DFT results

Task: estimate the r²SCAN result for MgSn₂O₃ (Pnma, orthorhombic).
Answer: high-frequency dielectric constant ε_∞ (r2SCAN) 6.44

Task: estimate the HSE result for ferberite (iron tungstate) (P2/c, monoclinic).
Answer: computed bandgap energy 2.36 eV

Q: What does HSE give for KGaGeSe4 (Pnnm)?
A: The computed bandgap energy is 2.47 eV.
As measured, KGaGeSe4 (monoclinic) has a band gap of 2.32 eV.

Task: estimate the r²SCAN result for the (010) facet of Mn₂Co₃Si (Cmmm, orthorhombic).
Answer: r2SCAN E_ad(H₂O) -0.50 eV, r2SCAN E_ad(NH₃) -0.79 eV and E_ads(H₂O) − E_ads(NH₃) (r2SCAN) 0.29 eV

Task: estimate the r2SCAN+rVV10 result for CaZrNi₂As₂ (P3̄m1, trigonal).
Answer: magnetic moment per atom 0.00 μ_B/atom

Q: What does r²SCAN give for a neutral vacant oxygen site in 2H delafossite silver indium oxide?
A: The change in total supercell magnetisation on introducing a vacancy is 0.00 μB.

Q: What does GGA-PBEsol give for the (121) facet of LaAu₂ (Imma, orthorhombic)?
A: The specific surface energy is 0.89 J/m^2.

Task: estimate the r²SCAN result for the (105) facet of LiBa₄CuO₄(CO₃)₂ (I4̄2m, tetragonal) (remark: may be polar).
Answer: specific surface energy 0.76 J/m^2

Task: estimate the r²SCAN result for the (211) surface of YCu4Ge2 (P42/mnm) (remark: on (211), O next to Cu and Y, H to Ge and Y).
Answer: H₂O dissociated-state energy with the fragments next to each other (r2SCAN meta-GGA) -1.21 eV

Task: estimate the r²SCAN result for Ag₂W₂O₇ (silver ditungstate) (P1̄, triclinic).
Answer: ΔH_f -1.75 eV per atom

Q: What does r²SCAN give for the (112) facet of orthorhombic MoRuP?
A: The specific surface energy is 2.15 J/m^2.

Q: What does r²SCAN give for LiBiGe₃Te₅ (Cm, monoclinic)?
A: The ΔH_f is -0.24 eV per atom.

Task: estimate the r²SCAN result for Mg₆NiO₈ (Fm3̄m, cubic).
Answer: bulk modulus B_0 155 GPa

Q: What does r²SCAN give for RbHf₂Sb₃O₁₂ (R3̄c, rhombohedral)?
A: The stabilisation energy of the self-trapped hole relative to the delocalised hole is 0.994 eV and the depth of the in-gap state of the self-trapped hole is 2.65 eV.

Task: estimate the r2SCANh result for Mg26SnSe27 (Fm-3m).
Answer: computed bandgap energy 2.46 eV

Q: What does r²SCAN give for bixbyite-type ferric oxide?
A: The volume is 10.3 A^3/atom.
Experimentally, Fe2O3 (R-3c) has a volume of 10.04 Å³/atom (diffraction).

Task: estimate the r²SCAN result for the (3-1-21) surface of Ca13Au7 (R-3).
Answer: specific surface energy 0.55 J/m^2

Task: estimate the r2SCAN+D4 result for Zr₂Se₂S (P2₁/m, monoclinic).
Answer: ΔH_f -1.66 eV per atom

Task: estimate the HSE result for Ag3SbTe3 (Pnma).
Answer: computed bandgap energy 1.34 eV

Q: What does r2SCAN+rVV10 give for HgZn2S3 (Imm2)?
A: The crystal density is 5.59 g/cm^3, the ΔE vs. competing phases is 21 meV/atom and the cohesive energy is 2.93 eV per atom.

Q: What does the study of doping limits (r2SCAN+rVV10, against HSE06's band edges) give for Ga₂Te₃ (gallium(III) telluride) (Cc, monoclinic)?
A: The upper limit of the Fermi level under n-type doping, measured down from the CBM is 0.20 eV, the E_F − E_V at the p-type doping limit is -0.24 eV and the doping limit (lesser of n-type and p-type) is -0.24 eV.

Q: What does r²SCAN give for a neutral vacant nitrogen site in YWN₂ (P1̄, triclinic) (N-rich conditions)?
A: The E_form is 2.98 eV.

Task: estimate the r²SCAN result for hexagonal Laves phase YRu₂.
Answer: computed bandgap energy 0.00 eV
In the lab, YRu2 (P63/mmc) shows a band gap of 0 eV (C14, a metal, no gap).

Task: estimate the r2SCAN+rVV10 result for Li₂CdCl₄ (Imma, orthorhombic).
Answer: G 13 GPa and Young modulus 34 GPa